Computed values

DFT-PBE run on AlInGa2Sb4 (aluminum indium gallium antimonide) (#6) (remark: doubtful) finished: shear modulus (Hill average) = 23.40 GPa, Young's modulus (Hill average) = 59.40 GPa, Poisson's ratio (Hill average) = 0.269, Vickers hardness (empirical estimate) = 3.534 GPa, longitudinal speed of sound in a polycrystal = 3.833 km/s, transverse speed of sound in a polycrystal = 2.155 km/s
PET-OMat-S (machine-learned potential) run on ordered FeSn0.5Ge0.5 (#187) finished: shear modulus (Hill average) = 56.69 GPa, Young's modulus (Hill average) = 142.6 GPa, elastic constant C11 = 183.1 GPa, elastic constant C12 = 72.94 GPa, elastic constant C13 = 42.44 GPa, elastic constant C33 = 201.9 GPa
MACE-MPA-0 (machine-learned potential) run on Y2PBr2Cl (P4/mmm) finished: shear modulus (Hill average) = 25.65 GPa, Young's modulus (Hill average) = 65.47 GPa, elastic constant C11 = 109.5 GPa, elastic constant C12 = 30.74 GPa, elastic constant C13 = -0.31 GPa, elastic constant C33 = 160.1 GPa
PET-OMat-S (machine-learned potential) run on α-Sn (Fd-3m) finished: shear modulus (Hill average) = 17.57 GPa, Young's modulus (Hill average) = 44.93 GPa, elastic constant C11 = 48.68 GPa, elastic constant C12 = 26.43 GPa, elastic constant C44 = 23.87 GPa, Poisson's ratio (Hill average) = 0.279 [measured: C11 = 69 GPa (inelastic neutron scattering), C12 = 29 GPa (diamond), C44 = 36.2 GPa (gray tin, 300 K); Sn (I41/amd): Young's modulus = 50 GPa (293 K, annealed); Sn (body-centred tetragonal, I41/amd): shear modulus = 19 GPa; Sn (tetragonal, I41/amd): Poisson's ratio = 0.33 (298 K)]
PET-OMAD-S (machine-learned potential) run on In8SbP3As4 (#160) finished: shear modulus (Hill average) = 26.13 GPa, Young's modulus (Hill average) = 67.73 GPa, elastic constant C11 = 96.50 GPa, elastic constant C12 = 38.16 GPa, elastic constant C13 = 31.79 GPa, elastic constant C33 = 101.5 GPa
PET-OMat-S (machine-learned potential) run on Ag2NiSn intermetallic (#31) finished: shear modulus (Hill average) = 19.18 GPa, Young's modulus (Hill average) = 54.00 GPa, Poisson's ratio (Hill average) = 0.408, longitudinal speed of sound in a polycrystal = 3.584 km/s, transverse speed of sound in a polycrystal = 1.413 km/s, elastic Debye temperature = 185.5 K
PET-MAD-S 1.6 (machine-learned potential) run on W2S3O3 (#69) finished: shear modulus (Hill average) = 60.16 GPa, Young's modulus (Hill average) = 160.1 GPa, highest zone-centre vibration of the computed cell = 833.4 cm⁻¹, Poisson's ratio (Hill average) = 0.331, longitudinal speed of sound in a polycrystal = 6.489 km/s, transverse speed of sound in a polycrystal = 3.264 km/s
SevenNet-0 (machine-learned potential) run on In6P3Sb2As (#8) finished: shear modulus (Hill average) = 14.46 GPa, Young's modulus (Hill average) = 38.84 GPa, Poisson's ratio (Hill average) = 0.343, Vickers hardness (empirical estimate) = 2.184 GPa, longitudinal speed of sound in a polycrystal = 3.460 km/s, transverse speed of sound in a polycrystal = 1.693 km/s
PET-OMAD-S (machine-learned potential) run on Pd3Ag2CuSn2 intermetallic (#25) finished: shear modulus (Hill average) = 35.10 GPa, Young's modulus (Hill average) = 96.89 GPa, Poisson's ratio (Hill average) = 0.380
SevenNet-0 (machine-learned potential) run on In2AlGa3N6 (indium aluminum gallium nitride) (#1) finished: shear modulus (Hill average) = 77.90 GPa, Young's modulus (Hill average) = 201.6 GPa, highest zone-centre vibration of the computed cell = 649.2 cm⁻¹, energy of mixing from InAl2N3 and InGa2N3 in the Cmc21 structure = -2.205 meV/atom, Poisson's ratio (Hill average) = 0.294, Vickers hardness (empirical estimate) = 11.76 GPa
DFT-PBEsol run on CsTlClI (P4mm) finished: shear modulus (Hill average) = 4.10 GPa, Young's modulus (Hill average) = 11.04 GPa, elastic constant C11 = 23.47 GPa, elastic constant C12 = 16.41 GPa, elastic constant C13 = 3.71 GPa
PET-OMat-S (machine-learned potential) run on TiCrH (titanium chromium hydride) (#38) finished: shear modulus (Hill average) = 72.91 GPa, Young's modulus (Hill average) = 191.3 GPa, Poisson's ratio (Hill average) = 0.312, longitudinal speed of sound in a polycrystal = 6.927 km/s, transverse speed of sound in a polycrystal = 3.623 km/s, elastic Debye temperature = 559.1 K
PET-OMat-S (machine-learned potential) run on Ga2Al4AsP2Sb3 (Pm) finished: shear modulus (Hill average) = 33.21 GPa, Young's modulus (Hill average) = 83.44 GPa, highest zone-centre vibration of the computed cell = 393.1 cm⁻¹, energy of mixing from Ga2Al4As3Sb3 and Ga2Al4P3Sb3 in the Pm structure = 2.266 meV/atom, Poisson's ratio (Hill average) = 0.256, Vickers hardness (empirical estimate) = 5.014 GPa
DFT (r2SCAN) run on Hg2ZnTe3 (mercury zinc telluride) (#44) finished: shear modulus (Hill average) = 16.58 GPa, Young's modulus (Hill average) = 44.06 GPa, Poisson's ratio (Hill average) = 0.329, longitudinal speed of sound in a polycrystal = 3.019 km/s, transverse speed of sound in a polycrystal = 1.525 km/s, elastic Debye temperature = 158.8 K
PET-OMat-S (machine-learned potential) run on In2Al4AsP5 (P3m1) finished: shear modulus (Hill average) = 39.06 GPa, Young's modulus (Hill average) = 98.99 GPa, elastic constant C11 = 125.7 GPa, elastic constant C12 = 48.72 GPa, elastic constant C13 = 35.66 GPa, elastic constant C33 = 145.8 GPa
PET-OMAD-S (machine-learned potential) run on TiSi3C4 (P3m1) finished: shear modulus (Hill average) = 105.6 GPa, Young's modulus (Hill average) = 268.2 GPa, elastic constant C11 = 392.0 GPa, elastic constant C12 = 108.4 GPa, elastic constant C13 = 81.19 GPa, elastic constant C33 = 426.9 GPa
PET-OMat-S (machine-learned potential) run on CoNiGeSi (Pmn21) finished: shear modulus (Hill average) = 66.52 GPa, Young's modulus (Hill average) = 175.4 GPa, Poisson's ratio (Hill average) = 0.319
PET-OMat-S+D3(BJ) (machine-learned potential) run on MoW3SeS5Te2 (#6) finished: shear modulus (Hill average) = 31.55 GPa, Young's modulus (Hill average) = 79.34 GPa, highest zone-centre vibration of the computed cell = 428.5 cm⁻¹, energy of mixing from W3MoS6Te2 and W3MoSe6Te2 in the Pm structure = 0.697 meV/atom, Poisson's ratio (Hill average) = 0.257
DFT-PBE run on CrFeB8 (chromium iron boride) (#10) finished: shear modulus (Hill average) = 238.2 GPa, Young's modulus (Hill average) = 553.5 GPa, Poisson's ratio (Hill average) = 0.162, longitudinal speed of sound in a polycrystal = 11.55 km/s, transverse speed of sound in a polycrystal = 7.334 km/s, elastic Debye temperature = 1238 K
PET-OMat-S (machine-learned potential) run on CsRb3Ga4S8 (cesium rubidium gallium sulfide) (#5) finished: shear modulus (Hill average) = 6.36 GPa, Young's modulus (Hill average) = 16.51 GPa, highest zone-centre vibration of the computed cell = 370.4 cm⁻¹, energy of mixing from CsGaS2 and RbGaS2 in the C2/c structure = 2.286 meV/atom, Poisson's ratio (Hill average) = 0.298, longitudinal speed of sound in a polycrystal = 2.677 km/s
SevenNet-l3i5 (machine-learned potential) run on IrRu3Rh6Ni2Al12 (Fmm2) finished: shear modulus (Hill average) = 61.83 GPa, Young's modulus (Hill average) = 168.3 GPa, highest zone-centre vibration of the computed cell = 348.3 cm⁻¹, energy of mixing from Ru2Rh3NiAl6 and Ir2Rh3NiAl6 in the Pmmm structure = -4.231 meV/atom, Poisson's ratio (Hill average) = 0.361, longitudinal speed of sound in a polycrystal = 5.934 km/s
DFT (r2SCAN) run on ordered Al0.5In0.5N (#115) finished: shear modulus (Hill average) = 84.84 GPa, Young's modulus (Hill average) = 218.8 GPa, energy of mixing from InN and AlN in the F-43m structure = 62.26 meV/atom, Poisson's ratio (Hill average) = 0.289, longitudinal speed of sound in a polycrystal = 7.203 km/s, transverse speed of sound in a polycrystal = 3.922 km/s
PET-MAD-S 1.6+D3(BJ) (machine-learned potential) run on Bi2Sb2Se3S3 (#8) finished: shear modulus (Hill average) = 22.26 GPa, Young's modulus (Hill average) = 55.88 GPa, highest zone-centre vibration of the computed cell = 249.4 cm⁻¹
DFT-PBEsol run on Sn3Ge2SiN8 (Pm) finished: shear modulus (Hill average) = 48.72 GPa, Young's modulus (Hill average) = 130.7 GPa, Poisson's ratio (Hill average) = 0.341, Vickers hardness (empirical estimate) = 7.357 GPa